* Cs3WO3F3 (space group R3): DD-RSH-CAM theoretical band gap 8.7 eV
* HfN<sub>6</sub>Y<sub>4</sub>Zr (space group C2/m): DFT (r2SCAN) lowest optical phonon at the zone centre (negative if imaginary) 122.1 cm⁻¹
* MnSb<sub>2</sub> (space group I4/mcm): DFT (LDA) volume 20 Å³/atom
* Mg<sub>2</sub>S<sub>3</sub>TeZn<sub>2</sub> (space group R3m), (0001) plane strained biaxially by +1.5%: TM energy relative to the unstrained cell 4.047 meV/atom, mean in-plane stress, positive in tension 1.548 GPa
* beta-Sn (space group I41/amd), -2.4% uniaxial strain along [100]: PET-OMat-S (machine-learned potential) (remark: without LO-TO splitting) top optical phonon 114 cm-1; vs lab value: unstrained Sn (β-Sn, I41/amd): highest zone-centre phonon = 132.5 cm⁻¹ (Γ5 mode, neutron scattering)
* HfS<sub>3</sub> (space group P2<sub>1</sub>/m), uniaxial [010] strain of +4.5%, laterally clamped: r²SCAN+D3(BJ) (remark: without LO-TO splitting) top optical phonon 536 cm-1; vs lab value: unstrained HfS3 (monoclinic P2_1/m, P21/m): highest zone-centre phonon = 524 cm⁻¹ (single crystal, 300 K, Raman)
* InN<sub>2</sub>SZr<sub>4</sub> (space group P-6m2): mBEEF (remark: doubtful: it includes the strain energy of another functional's geometry) energy of formation -1.5 eV/atom
* HfO<sub>3</sub>Pb (space group R3m), at a pressure of 5 GPa: DFT (PBEsol) (remark: without LO-TO splitting) top optical phonon 617 cm-1
* AgPd<sub>2</sub>Zn (space group P4/mmm), using the Au<sub>2</sub>AgZn cell parameters: BLYP theoretical band gap 0.0 eV
* defect chalcopyrite Al<sub>2</sub>Te<sub>4</sub>Zn, using the CdAl<sub>2</sub>Te<sub>4</sub> cell parameters: DFT (PBEsol) hole mass (harmonic mean over directions) 0.305 m_e
* BiGaS<sub>6</sub>Sb<sub>2</sub> (space group R3m): rVV10 energy of formation -0.4 eV/atom
* HfV3Ga2C2 (space group P3m1): PET-OMat-S (machine-learned potential) volume 13 Å³/atom
* AgAu<sub>5</sub>Ti<sub>2</sub> (space group Cmmm): DFT (r2SCAN) density of states within about 0.4 eV of the Fermi level 0.681 states/eV per atom, highest zone-centre vibration of the computed cell 194.8 cm⁻¹
* ordered Sn<sub>1.5</sub>Ge<sub>0.5</sub>C (space group Imm2): MACE-MPA-0 (machine-learned potential) (remark: without LO-TO splitting) top optical phonon 468 cm-1
* CdF<sub>6</sub>Rb<sub>2</sub> (space group Fm-3m): DFT (PBEsol) lowest optical phonon at the zone centre (negative if imaginary) 59.80 cm⁻¹
* AgCdCl<sub>3</sub> (space group C2/m): PET-OMAD-S (machine-learned potential) volume 24 Å³/atom
* Ag<sub>3</sub>F<sub>7</sub>Ti (space group R3m), -1% [11-20] uniaxial strain: hybrid DFT (HSE06) theoretical band gap 3.4 eV
* Br<sub>2</sub>Cl<sub>4</sub>Rb<sub>2</sub>Ti (space group I4/mmm): GAM energy of formation -1.6 eV/atom
* GeHfMn<sub>2</sub>N<sub>4</sub> (space group Cm): DFT (PBEsol) (remark: not the ground state) net moment 1.2 μB/atom
* Ag<sub>2</sub>Cu<sub>2</sub>Zn (space group I4/mmm): DFT (PBEsol) density of states within about 0.2 eV of the Fermi level 0.278 states/eV per atom
* Be<sub>2</sub>Se<sub>3</sub>TeZn<sub>2</sub> (space group Pm): MN12-L (remark: doubtful) mean electron mass 0.33 m_e
* PtV<sub>4</sub>Zn (space group P4/mmm): DFT (r2SCAN) lowest optical phonon at the zone centre (negative if imaginary) 59.71 cm⁻¹
* Al<sub>3</sub>In<sub>2</sub>RhY<sub>3</sub> (space group P-62m): hybrid DFT (HSE06) theoretical band gap 0.0 eV
* HfZr2AlC4 (space group Pmmm): r²SCAN-L (remark: doubtful: it includes the strain energy of another functional's geometry) energy of formation -0.6 eV/atom